Calculated properties

## monoclinic ZrO2 [C2/m, #12]
GGA-PBE results
calculated widest DOS gap near the Fermi level EF: 4.479 eV
calculated HOMO-LUMO gap: 4.479 eV
experiment: ZrO2 (phase not stated): band gap = 5.8 eV

## rhombohedral KBiTe2 [R-3m, #166], P atom occupying a Te lattice site (P_Te), -0.8% (0001) epitaxial strain, dopant fraction 1/14
GGA-PBE results
calculated widest DOS gap near the Fermi level EF: 1.071 eV
calculated HOMO-LUMO gap: 0.000 eV

## orthorhombic Y2CN3Br [Cmmm, #65], Ge atom occupying a N lattice site (Ge_N) (next to 4 Y), site fraction 1/12
GGA-PBEsol results
calculated widest DOS gap near the Fermi level EF: 0.670 eV
calculated HOMO-LUMO gap: 0.345 eV

## trigonal Mg4GeSnO8 [P3m1, #156], Zn atom occupying a Mg lattice site (Zn_Mg) (site 2 of 2), site fraction 1/8
DFT-LDA results
calculated widest DOS gap near the Fermi level EF: 2.291 eV
calculated HOMO-LUMO gap: 2.291 eV

## tetragonal K2PdCl4 [P4/mmm, #123], Sr atom occupying a K lattice site (Sr_K), +0.75% (001) epitaxial strain, dopant fraction 1/8
HSE results
remark: doubtful
calculated widest DOS gap near the Fermi level EF: 2.156 eV
net magnetic moment of the simulation cell (spin only): 1 Bohr magnetons
experiment: undoped K2PdCl4 (P4/mmm): optical gap = 1.83 eV (single crystal, 8 K, optical absorption)

## β-Ge3N4, C atom occupying a N lattice site (C_N) (site 1 of 2), site fraction 1/16
HSE06@PBE results
remark: doubtful
calculated widest DOS gap near the Fermi level EF: 1.800 eV

## rhombohedral Y3Sc4N7 [R3m, #160], Pb atom occupying a Sc lattice site (Pb_Sc) (site 2 of 4), site fraction 1/12
r²SCAN results
remark: doubtful: the moment doesn't fit the electron count, so bands are partly filled on this k-mesh
calculated widest DOS gap near the Fermi level EF: 0.573 eV
calculated HOMO-LUMO gap: 0.000 eV

## rhombohedral Ga3AlO6 [R3, #146], neutral antisite Al on the Ga sublattice (Al_Ga) (site 3 of 3), supercell of 40 atoms
HSE06@PBE results
calculated widest DOS gap near the Fermi level EF: 4.751 eV
calculated HOMO-LUMO gap: 4.751 eV
experiment: Al0.5Ga1.5O3 (alloy, monoclinic beta, C2/m): band gap = 5.15 eV (film, XPS energy loss onset)

## orthorhombic SnSiO4 [Cmmm, #65], subjected to +2% equibiaxial strain parallel to (001), a {001} plane of the underlying tetragonal lattice
HSE06@PBE results
calculated widest DOS gap near the Fermi level EF: 3.711 eV
calculated HOMO-LUMO gap: 3.711 eV

## rhombohedral Mg3ZnO4 [R-3m, #166]
HSE06+D3(BJ) results
calculated widest DOS gap near the Fermi level EF: 5.444 eV
calculated HOMO-LUMO gap: 5.444 eV

## Al2TeSe, I atom occupying a Te lattice site (I_Te) in a sheet, site fraction 1/9
HSE results
calculated widest DOS gap near the Fermi level EF: 1.994 eV
calculated HOMO-LUMO gap: 0.111 eV
net magnetic moment of the simulation cell (spin only): 1 Bohr magnetons
maximum atom-resolved spin moment: 0.010 Bohr magnetons

## monoclinic GeC3O8 [C2, #5], N atom occupying an O lattice site (N_O) (site 4 of 4), x_N = 6.25%
GGA-PBE results
calculated widest DOS gap near the Fermi level EF: 3.530 eV
calculated HOMO-LUMO gap: 0.474 eV

## open-framework Si (Si24), neutral Si interstitial (Si_i), supercell of 36 atoms
PBE0 results
calculated widest DOS gap near the Fermi level EF: 0.256 eV
calculated HOMO-LUMO gap: 0.000 eV
experiment: undoped Si (open-framework Si24, Cmcm): band gap = 1.3 eV (quasidirect)

## orthorhombic InAl6P5As2 [Imm2, #44]
PBEsol0 results
calculated widest DOS gap near the Fermi level EF: 2.501 eV
calculated HOMO-LUMO gap: 2.501 eV

## monoclinic Al5PAs3Sb [Cm, #8], neutral Li in an interstitial position (Li_i), supercell of 30 atoms
mBJ results
calculated widest DOS gap near the Fermi level EF: 1.157 eV
calculated HOMO-LUMO gap: 0.000 eV

## alpha-Ga4GeO8, Al atom occupying a Ga lattice site (Al_Ga) (6-fold site), site fraction 1/8
GGA-PBEsol results
calculated widest DOS gap near the Fermi level EF: 2.441 eV
calculated HOMO-LUMO gap: 2.441 eV